Computed values

| Compound | Symmetry | System | Method | Remark | Result | experimental value |
|---|---|---|---|---|---|---|
| COS | R3m | at 1 GPa | HSE06+D3 | without LO-TO splitting | highest optical phonon frequency at Γ 2098 1/cm | COS (R3m): highest zone-centre phonon 2004 cm⁻¹ (film, 65 K, infrared transmission at normal incidence) |
| HfO4V | I41md, tetragonal | +1% axial strain in the [100] direction | r²SCAN | - | magnetization M 0.17 μB/atom | - |
| HfIrPd | Cmcm, orthorhombic | - | SevenNet-0 (machine-learned potential) | doubtful: it relaxed to a cell whose proportions differ from the given one's by over 8%; without LO-TO splitting | highest optical phonon frequency at Γ 173 1/cm | - |
| GaNiW6 | Pm-3, cubic | - | r²SCAN | - | mean atomic volume 15.0 Å3/atom | - |
| Fe2MgMnN | P4/mmm, tetragonal | - | SOGGA | - | mean atomic volume 10.6 Å3/atom | - |
| BiDy2O2 | I4/mmm, tetragonal | - | EV93 | - | density of states within about 0.2 eV of the Fermi energy 2.043 states/eV per atom; spin polarization near the Fermi level -94.30 %; maximum atom-resolved spin moment 4.717 μ_B | - |
| CuMgScZn | P-43m, cubic | - | HSE | - | theoretical band gap 0.00 eV | - |
| NbW7 | P4/mmm, tetragonal | - | r2SCAN+SOC | - | density of states within about 0.2 eV of the Fermi energy 0.341 states/eV per atom | - |